Simulation summary

At the r2SCAN level, Ba3W2O6N2 (space group R-3m) shows a formation energy of -2.42 eV/atom.
At the r2SCAN+rVV10 level, K2Ag2HfS4 (space group No. 21) shows a formation energy of -1.16 eV/atom.
According to PBE, YAuIn (space group P-62m) has a formation energy of -0.78 eV/atom.
According to r2SCAN+U, CsCoO2 (space group Pnma) has a formation energy of -1.38 eV/atom.
According to r2SCAN+rVV10, Rb4PbO3 (space group Pbca) has a formation energy of -1.35 eV/atom.
At the r2SCAN level, Cu3MnTe2S2 (space group No. 35) shows a formation energy of -0.32 eV/atom.
At the r2SCAN level, BiAsTeS2 (space group No. 14) shows a formation energy of -0.21 eV/atom.
At the PBE level, Cs4HgAs2 (space group No. 166) shows a formation energy of -0.45 eV/atom.
According to r2SCAN, Cs2PdClF5 (space group No. 107) has a formation energy of -2.19 eV/atom.
According to HSE06, elpasolite cesium sodium lanthanum chloride (space group No. 225) has a formation energy of -2.32 eV/atom. As measured, it has a formation enthalpy of -2391 kJ/mol (ideal cryolite (elpasolite), cubic, single crystal, 298 K, solution calorimetry with thermochemical cycle).
At the r2SCAN level, Mn3Ir3BeGe2 (space group No. 189) shows a formation energy of -0.47 eV/atom.
At the HSE06 level, CaMn2O4 (space group No. 70) shows a formation energy of -2.27 eV/atom.